{"compound": "ZrWN2", "space_group": "P-6m2", "system": "neutral vacant W site, 32 atoms per supercell", "method": "DFT (PBEsol)", "mean density of states in a window of roughly ±0.4 eV centred on EF [states/eV per atom]": 0.388}
{"compound": "Ge2ZrTiO8", "space_group": "I-4", "method": "DFT (PBEsol)", "formation energy [eV/atom]": -2.5}
{"compound": "Hf3Zr2N5", "space_group": "C2/m", "system": "C dopant on a N site (site 2 of 3), 1/15 substitution", "method": "DFT (PBEsol)", "mean density of states in a window of roughly ±0.4 eV centred on EF [states/eV per atom]": 0.291}
{"compound": "Ni2GeSi (0 1 0)", "space_group": "Pmc21", "system": "11.3 Å thick layer", "method": "DFT (LDA)", "theoretical band gap [eV]": 0.0}
{"compound": "rock-salt titanium nitride", "method": "DFT (LDA)", "mean density of states in a window of roughly ±0.2 eV centred on EF [states/eV per atom]": 0.418, "mean carrier speed at the Fermi energy [10⁵ m/s]": 7.131}
{"compound": "Te5Se4", "space_group": "P1", "system": "Sb substituting for Se (site 2 of 4), 1 in 16", "method": "DFT (r2SCAN)", "remark": "doubtful: it includes the strain energy of another functional's geometry", "ΔE_sub [eV]": 0.3}
{"compound": "CdI2-type titanium ditelluride", "system": "sheet, 1-layer-thick film", "method": "PBE+D3(BJ)", "E_vac − EF [eV]": 4.8, "experiment": "TiTe2 (1T-CdI2 type, P-3m1): work function 5.5 eV ((001) face, very-low-energy electron diffraction)"}
{"compound": "ScInN2", "space_group": "P4/mmm", "system": "(110) surface, 11.4 Å film", "method": "DFT (PBEsol)", "conduction band minimum below the vacuum level [eV]": 3.8}
{"compound": "CdHgSSe", "space_group": "R3m", "system": "(11-20) surface, 8.5 Å film", "method": "DFT (PBEsol)", "average distance from each atom to its closest neighbor [angstrom]": 2.511, "film thickness t from the outermost nuclear positions [angstrom]": 6.939, "shortest nearest-neighbor distance [angstrom]": 2.476}
{"compound": "2H-zinc selenide (10-10)", "system": "13.8 Å thick layer", "method": "LAK", "E_vac − E_VBM [eV]": 6.0, "experiment": "ZnSe (F-43m): ionisation energy 6.76 eV"}
{"compound": "SnSi4C2Ge3", "space_group": "Cm", "method": "PET-OMAD-S (machine-learned potential)", "formation energy [eV/atom]": 0.2}
{"compound": "YSc3InN5 (0 1 0)", "space_group": "Imm2", "system": "9.2 Å thick layer", "method": "DFT (PBE)", "remark": "doubtful: it includes the strain energy of another functional's geometry", "γ_surf [J/m^2]": 0.9}